Calculated properties

## CdY$_{4}$Se$_{7}$ (Cm)
r²SCAN results
isotropic aggregate V$_{S}$: 2.338 km/s
Debye characteristic temperature from elastic data: 263.7 K

## Ta$_{4}$W$_{3}$Al (Pmmm)
EAM (force field) results
Hill-averaged shear modulus G$_{H}$: 76.48 GPa
Young's modulus (Voigt–Reuss–Hill average): 202.6 GPa
Poisson's ratio (Voigt–Reuss–Hill average): 0.325
isotropic aggregate V$_{P}$: 4.327 km/s
isotropic aggregate V$_{S}$: 2.205 km/s
Debye characteristic temperature from elastic data: 285.1 K

## Mn$_{3}$ZnC (Pm-3m), (110) biaxial strain, ε = +2.4%
MACE-MPA-0 (machine-learned potential) results
E$_{strain}$: 11.69 meV per atom
average in-plane stress (σ$_{xx}$ + σ$_{yy}$)/2 (tensile > 0): 6.552 GPa

## LiCuHfBr$_{6}$ (R3), +2.25% shear, axes [1-100] and [0001]
DD-PBE0 results
calculated lowest direct bandgap: 4.200 eV

## NaO$_{2}$Cl (C2/c), +0.5% uniaxial strain parallel to [001]
MACE-MPA-0 (machine-learned potential) results
E$_{strain}$: 0.047 meV per atom
uniaxial normal stress (compression negative): 0.184 GPa

## CuHfSn (P63mc), on the lattice of CuTiSn
r²SCAN results
ρλ along the c-axis: 10.98 10⁻¹⁶ Ω m²

## AuLi (P2$_{1}$3)
HSE results
DOS within ~0.2 eV of E$_{F}$: 0.213 states/eV per atom

## MgLu$_{3}$O (Pm-3m)
HSE results
DOS within ~0.2 eV of E$_{F}$: 0.434 states/eV per atom
Hill-averaged shear modulus G$_{H}$: 53.76 GPa
Young's modulus (Voigt–Reuss–Hill average): 130.4 GPa
elastic stiffness c11: 133.5 GPa
elastic stiffness c12: 46.60 GPa
elastic stiffness c44: 61.99 GPa

## WPt5 (P-62m), +1% uniaxial strain along [1-100]
r²SCAN results
average lateral strain: -0.339 %

## TiAuInGa (Pmmm)
HSE results
DOS within ~0.4 eV of E$_{F}$: 0.406 states/eV per atom
highest zone-center phonon frequency of the computed cell: 243.7 cm⁻¹
enthalpy of mixing ΔH$_{mix}$ from the P4/mmm end members TiAuIn$_{2}$ and TiAuGa$_{2}$: 26.31 meV per atom

## SrMg$_{2}$Ag$_{3}$ (P6/mmm)
r²SCAN results
ΔE$_{f}$: -0.19 eV per atom

## YCuTe$_{2}$ (Cm)
BLYP results
cell volume per atom: 30.9 A^3/atom

## ZrGa2Al (I-4m2)
SevenNet-l3i5 (machine-learned potential) results
elastic stiffness c44: 33.99 GPa
Poisson's ratio (Voigt–Reuss–Hill average): 0.353
isotropic aggregate V$_{P}$: 5.081 km/s
isotropic aggregate V$_{S}$: 2.420 km/s
Debye characteristic temperature from elastic data: 311.8 K

## CaN2Sn (I-42d, #122)
B1WC results
calculated bandgap energy: 2.38 eV
observed: CaN2Sn (R-3m): band gap = 2.3 eV (UV-vis diffuse reflectance)

## Mg$_{2}$Zn$_{2}$SO$_{3}$ (Cm)
r²SCAN results
highest zone-center phonon frequency of the computed cell: 560.0 cm⁻¹
enthalpy of mixing ΔH$_{mix}$ from the Cm end members MgZnS$_{2}$ and MgZnO$_{2}$: 49.80 meV per atom

## Ta5Ru (Cmmm)
PET-OMat-S (machine-learned potential) results
remark: without LO-TO splitting
highest Γ-point phonon frequency: 190 cm⁻¹